Simulation summary

At the PBE level, wurtzite aluminum arsenide [P63mc, No. 186] (ε_[1-100] = -0.75%, uniaxial) shows a minimum optical phonon frequency ω_min at the Γ point (imaginary modes negative) of 70.15 1/cm.
Experimentally, unstrained YNbO4 (C2/c) has a volume of 12.36 Å³/atom (diffraction). At the PBE level, yttrium niobate [P2/c, No. 13] (biaxially strained by +1.5% in the (010) plane) shows a V/N of 13 Å^3/atom.
At the LDA level, AlGaAs2 [Cm, No. 8] shows a min. NN distance for Ga of 2.422 Å.
According to PBE+D3, GaBNP [P-6m2, No. 187] has a calculated lowest direct bandgap of 0.577 eV.
At the PBEsol level, TiGeO4 [P21/c, No. 14] shows a V/N of 10 Å^3/atom.
According to PBEsol, rubidium hexafluoronickelate(IV) [Fm-3m, No. 225] (biaxially strained by +3% in the (001) plane) has a crystal density of 3.733 g cm⁻³, an average nearest-neighbor distance ⟨dNN⟩ of 2.059 Å, a shortest bond length from F to its first coordination sphere of 1.789 Å, a maximum distance from F to its first-shell neighbors of 1.792 Å and a lattice strain Δd/d0 of the (001) planes of -2.596 %.
In experiments on In0.75Ga0.25P (P63mc), the band gap is 1.6 eV (nanostructure, 10 K, photoluminescence assigned to band-to-band emission). At the LDA level, GaIn3P4 [Pm, No. 6] shows a calculated lowest direct bandgap of 0.566 eV.
At the PBE level, Ga3InP4 [R3m, No. 160] shows an electron band mass of 0.09 m0.
At the PBEsol level, alpha-titanium (remark: without LO-TO splitting) shows a highest-frequency Γ mode without LO–TO splitting of 194 1/cm.
As measured, GaP0.5As0.5 (alloy, F-43m) has a smallest direct gap of 2.04 eV (polycrystal, 1e+17 carriers per cm³, 300 K, electroreflectance). At the GW (G0W0 from PBE) level, CuPt-ordered Ga2PAs shows a calculated lowest direct bandgap of 1.840 eV.
According to PET-OMat-S (machine-learned potential), Ni4Cu3In7 [P3m1] has a V/N of 20 Å^3/atom.
According to GW (G0W0 from PBE), VBi2AsO8 [I-4, No. 82] has a calculated lowest direct bandgap of 3.876 eV.
At the PBEsol level, Hf4CN2 [Cmme, No. 67] shows a V/N of 13 Å^3/atom.
According to PBEsol, W2NbCrN4 [P3m1] has a V/N of 10 Å^3/atom.
At the GFN1-xTB (tight binding) level, GaInN2 [P3m1, No. 156] (biaxially strained by +2% in the (0001) plane) (remark: without LO-TO splitting) shows a highest-frequency Γ mode without LO–TO splitting of 456 1/cm.
According to GFN1-xTB (tight binding), NiCo3Si8 [R-3m, No. 166] has a V/N of 14 Å^3/atom.
According to SevenNet-l3i5 (machine-learned potential), Hf4CuLiS8 [F-43m, No. 216] has a ΔEf of -1.4 eV atom⁻¹.
According to GW (G0W0 from PBE), ZrSiC2 [P63mc, No. 186] has a calculated E_gap of 1.1 eV.
According to PBE, NbRu3O8 [Cmmm] (at 6 GPa) has a maximum distance from Ru to its first-shell neighbors of 2.017 Å and a ΔV/V0 of -2.313 %.
At the revPBE level, NiPt2IrSi2 [R-3m, No. 166] (pressurized to 4 GPa) shows a density of states within about 0.2 eV of the Fermi energy of 0.625 states/eV per atom.
At the PET-MAD-S 1.6 (machine-learned potential) level, PbGeSi4N8 [Pm] (remark: without LO-TO splitting) shows a highest-frequency Γ mode without LO–TO splitting of 1021 1/cm.
According to PBEsol, WCrN2 [P-6m2, No. 187] (remark: doubtful) has a magnetization M of 0.1 μB per atom.
According to PBE, ZrTiWC [P-6m2] has a density of states within about 0.2 eV of the Fermi energy of 0.835 states/eV per atom.
According to r²SCAN, rutile nickel fluoride (biaxially strained by -0.8% in the (001) plane) has a lattice strain Δd/d0 of the (001) planes of 0.698 %.
Experiment gives unstrained Ag (P63/mmc) a volume of 17.81 Å³/atom (diffraction). According to PBE+D3(BJ), hcp Ag [P63/mmc] (-2.4% biaxial strain in the (0001) plane) has a V/N of 16 Å^3/atom.
Experiment gives GaNbO4 (C2) a volume of 12.59 Å³/atom (diffraction). At the optB88-vdW level, GaNbO4 [P-4m2] shows a V/N of 11 Å^3/atom.
At the r²SCAN level, Ti5ZrN6 [C2/m, No. 12] (biaxially strained by -1% in the (001) plane) shows a V/N of 10 Å^3/atom.
According to PBE, Pt2TiHg [Fm-3m, No. 225] has a ΔEf of -0.4 eV atom⁻¹.
At the r²SCAN level, AgNb [P4/mmm, No. 123] shows a crystal density of 9.636 g cm⁻³, an average nearest-neighbor distance ⟨dNN⟩ of 2.775 Å, an a-axis lattice constant of 2.775 Å, a c of 4.494 Å and a mean distance between the silver site and the 14 closest atoms of 3.058 Å.
At the HSE06 level, AlCsSiO4 [Pna21, No. 33] (under +3.6% shear between [010] and [001]) shows a calculated E_gap of 6.4 eV.
At the PBE level, spinel MnLu2S4 (ε_[110] = +1.5%, uniaxial) shows a magnetization M of 0.7 μB per atom.
At the SevenNet-l3i5 (machine-learned potential) level, RuNiAl2 [P4mm] (+0.5% uniaxial strain along [001]) shows a V/N of 13 Å^3/atom.